Calculated properties

1. hexagonal YRh6P4 (P-6, hexagonal): r2SCAN volume 14 Å³ per atom
2. tetragonal Nb5Sb4 (I4/m, tetragonal): r2SCAN volume 21 Å³ per atom [lab value: volume 21.02 Å³/atom (diffraction)]
3. hexagonal BaGa(BO3)F2 (P63/m, hexagonal): r2SCAN volume 12 Å³ per atom [lab value: volume 12.54 Å³/atom (diffraction)]
4. ScNbGe (I4/mmm): PBEsol volume 18 Å³ per atom
5. tetragonal Cu5S4 (I-42m, tetragonal): r2SCAN+rVV10 volume 16 Å³ per atom
6. SrW4O12 (Im-3m): r2SCAN+rVV10 volume 13 Å³ per atom
7. rhombohedral ordered MgSe0.2S0.8 (R-3m, rhombohedral): r2SCAN volume 18 Å³ per atom
8. tetragonal Y4BiTe7 (P-4m2, tetragonal): r2SCAN+rVV10 volume 29 Å³ per atom
9. rhombohedral Cd2MnSnO6 (R3, rhombohedral): r2SCAN volume 12 Å³ per atom
10. La2ZnNiO6 (P21/c), no spin: r2SCAN+U volume 12 Å³ per atom
11. monoclinic Cu2AlS3 (Cc, monoclinic): r2SCAN+rVV10 volume 18 Å³ per atom
12. orthorhombic SrZn5 (Pnma, orthorhombic): r2SCAN volume 19 Å³ per atom [lab value: volume 19.59 Å³/atom (diffraction)]
13. triclinic AgCl2 (P-1, triclinic): r2SCAN+rVV10 volume 24 Å³ per atom
14. Na2VO3 (C2/c): r2SCAN volume 11 Å³ per atom
15. monoclinic Cu2SnSe2S (Cc, monoclinic): r2SCAN volume 22 Å³ per atom
16. orthorhombic Cu2GeTe2Se (Imm2, orthorhombic): r2SCAN volume 25 Å³ per atom
17. monoclinic Sm2Ge2O7 (C2/m, monoclinic): r2SCAN volume 15 Å³ per atom
18. Y2Te (I4/mmm): PBEsol volume 26 Å³ per atom
19. monoclinic ordered Cs1.5Na0.5S (P21/m, monoclinic): r2SCAN+rVV10 volume 34 Å³ per atom
20. monoclinic DyTiO3Cl (C2/m, monoclinic): HSE06 volume 15 Å³ per atom
21. tetragonal LaBi2O4Cl (P4/mmm, tetragonal): r2SCAN+rVV10 volume 18 Å³ per atom
22. MnP-type IrSi (Pnma, orthorhombic): PBEsol volume 14 Å³ per atom [lab value: volume 13.99 Å³/atom (diffraction)]
23. orthorhombic GeS2 (Fdd2): HSE06+D3 volume 25 Å³ per atom [lab value: volume 24.82 Å³/atom (diffraction)]
24. monoclinic GaVSe2O8 (P21/c, monoclinic): r2SCAN+U+rVV10 volume 13 Å³ per atom
25. Na3NiO3 (P-1): r2SCAN volume 13 Å³ per atom
26. orthorhombic ordered Cd0.5Zn0.5Se0.5S0.5 (I212121, orthorhombic): r2SCAN volume 24 Å³ per atom
27. orthorhombic TlCuZrTe3 (Cmcm, orthorhombic): HSE06 volume 29 Å³ per atom
28. orthorhombic LuSi2 (Cmcm, orthorhombic): r2SCAN volume 19 Å³ per atom [lab value: LuSi2 (P6/mmm): volume 16.31 Å³/atom (diffraction)]
29. tetragonal Y5BeS4 (I4/m, tetragonal): r2SCAN volume 21 Å³ per atom
30. Sr2SeS (R-3m): r2SCAN volume 29 Å³ per atom
31. rhombohedral Mg3Ga2Se6 (R3, rhombohedral): r2SCAN+U volume 27 Å³ per atom
32. rhombohedral In2KrSe2 (R-3m, rhombohedral), spin polarization neglected: r2SCAN+rVV10 volume 33 Å³ per atom